## Ti-V-W compound TiV2W (Fm-3m, no. 225)
r²SCAN results
remark: metallic, and in good metals electrons carry most of the heat
Pugh ratio (K/G): 2.53
compressional wave velocity: 5.18 km s⁻¹
transverse sound velocity: 2.63 km s⁻¹
average speed of sound: 2.95 km s⁻¹
Debye temperature (Θ_D): 356 K
κ_L,min: 0.96 W/m·K

## scandium indium antimonide Sc5In2Sb (I4/mcm, no. 140)
r²SCAN results
remark: metallic, and in good metals electrons carry most of the heat
Pugh ratio (K/G): 1.91
compressional wave velocity: 4.81 km s⁻¹
transverse sound velocity: 2.67 km s⁻¹
average speed of sound: 2.98 km s⁻¹
Debye temperature (Θ_D): 310 K
κ_L,min: 0.69 W/m·K

## IrBi2 (C2/m)
r2SCAN+rVV10 results
remark: metallic, and in good metals electrons carry most of the heat
Pugh ratio (K/G): 2.90
compressional wave velocity: 2.42 km s⁻¹
transverse sound velocity: 1.18 km s⁻¹
average speed of sound: 1.32 km s⁻¹
Debye temperature (Θ_D): 133 K
κ_L,min: 0.30 W/m·K

## SrHI (P4/nmm)
r2SCAN+rVV10 results
Pugh ratio (K/G): 1.45
compressional wave velocity: 3.05 km s⁻¹
transverse sound velocity: 1.83 km s⁻¹
average speed of sound: 2.02 km s⁻¹
Debye temperature (Θ_D): 204 K
κ_L,min: 0.43 W/m·K

## HfNb3V8 (P3m1)
r²SCAN results
remark: metallic, and in good metals electrons carry most of the heat
Pugh ratio (K/G): 7.70
compressional wave velocity: 5.26 km s⁻¹
transverse sound velocity: 1.75 km s⁻¹
average speed of sound: 1.99 km s⁻¹
Debye temperature (Θ_D): 239 K
κ_L,min: 0.79 W/m·K

## HfGaAl (Cmmm)
r²SCAN results
remark: metallic, and in good metals electrons carry most of the heat
Pugh ratio (K/G): 1.51
compressional wave velocity: 4.95 km s⁻¹
transverse sound velocity: 2.93 km s⁻¹
average speed of sound: 3.25 km s⁻¹
Debye temperature (Θ_D): 374 K
κ_L,min: 0.90 W/m·K

## Bi3SbO7 (P-1, no. 2)
r²SCAN results
Pugh ratio (K/G): 1.83
compressional wave velocity: 4.08 km s⁻¹
transverse sound velocity: 2.29 km s⁻¹
average speed of sound: 2.55 km s⁻¹
Debye temperature (Θ_D): 308 K
κ_L,min: 0.79 W/m·K

## Sc4CP2 (Pbam, no. 55)
r²SCAN results
remark: metallic, and in good metals electrons carry most of the heat
Pugh ratio (K/G): 1.59
compressional wave velocity: 7.61 km s⁻¹
transverse sound velocity: 4.46 km s⁻¹
average speed of sound: 4.94 km s⁻¹
Debye temperature (Θ_D): 562 K
κ_L,min: 1.3 W/m·K

## Zr-Ni-Zn-Al compound ZrNi2ZnAl4 (I4/mmm, no. 139)
r²SCAN results
remark: metallic, and in good metals electrons carry most of the heat
Pugh ratio (K/G): 1.48
compressional wave velocity: 6.68 km s⁻¹
transverse sound velocity: 3.98 km s⁻¹
average speed of sound: 4.41 km s⁻¹
Debye temperature (Θ_D): 540 K
κ_L,min: 1.4 W/m·K

## Cs4RhO5 (I4)
r²SCAN results
Pugh ratio (K/G): 2.13
compressional wave velocity: 2.91 km s⁻¹
transverse sound velocity: 1.57 km s⁻¹
average speed of sound: 1.75 km s⁻¹
Debye temperature (Θ_D): 183 K
κ_L,min: 0.42 W/m·K

## barium strontium manganese oxide BaSrMn2O5 (P4/mmm, no. 123)
r2SCAN+U results
Pugh ratio (K/G): 1.55
compressional wave velocity: 6.50 km s⁻¹
transverse sound velocity: 3.83 km s⁻¹
average speed of sound: 4.24 km s⁻¹
Debye temperature (Θ_D): 535 K
κ_L,min: 1.4 W/m·K

## zirconium boride Zr2B3 (Cmcm, no. 63)
r²SCAN results
remark: metallic, and in good metals electrons carry most of the heat
Pugh ratio (K/G): 1.12
compressional wave velocity: 8.60 km s⁻¹
transverse sound velocity: 5.50 km s⁻¹
average speed of sound: 6.04 km s⁻¹
Debye temperature (Θ_D): 795 K
κ_L,min: 2.1 W/m·K

## Ba-Ag-Zn compound BaAg2Zn4 (I4/mmm, no. 139)
r²SCAN results
remark: metallic, and in good metals electrons carry most of the heat
Pugh ratio (K/G): 2.20
compressional wave velocity: 3.66 km s⁻¹
transverse sound velocity: 1.94 km s⁻¹
average speed of sound: 2.17 km s⁻¹
Debye temperature (Θ_D): 241 K
κ_L,min: 0.58 W/m·K

## Zr3CoAl3Sn2 (P-62m)
r²SCAN results
remark: metallic, and in good metals electrons carry most of the heat
Pugh ratio (K/G): 1.74
compressional wave velocity: 5.55 km s⁻¹
transverse sound velocity: 3.17 km s⁻¹
average speed of sound: 3.52 km s⁻¹
Debye temperature (Θ_D): 393 K
κ_L,min: 0.93 W/m·K

## beta-TeO2 (Pbca)
r2SCAN+rVV10 results
Pugh ratio (K/G): 1.65
compressional wave velocity: 3.32 km s⁻¹
transverse sound velocity: 1.92 km s⁻¹
average speed of sound: 2.13 km s⁻¹
Debye temperature (Θ_D): 256 K
κ_L,min: 0.65 W/m·K
measured: TeO2 (P41212): transverse speed of sound = 0.617 km/s (slow shear wave); TeO2 (P43212): mean speed of sound = 1.907 km/s (single crystal, 303 K); TeO2 (tetragonal): Debye temperature = 232 K (single crystal, calorimetric, low-temperature limit, from 0.06-0.28 K heat capacity, relaxation calorimetry); TeO2 (tetragonal, P41212): longitudinal speed of sound = 3.472 km/s (293 K, Hill average from single-crystal constants, ultrasonic pulse)

## Ru-Al compound RuAl2 (I4/mmm, no. 139)
r²SCAN results
Pugh ratio (K/G): 1.33
compressional wave velocity: 7.69 km s⁻¹
transverse sound velocity: 4.71 km s⁻¹
average speed of sound: 5.20 km s⁻¹
Debye temperature (Θ_D): 647 K
κ_L,min: 1.7 W/m·K
measured: RuAl2 (orthorhombic TiSi2 type, Fddd): Debye temperature = 520 K (ceramic, from elastic constants, ultrasonic pulse echo)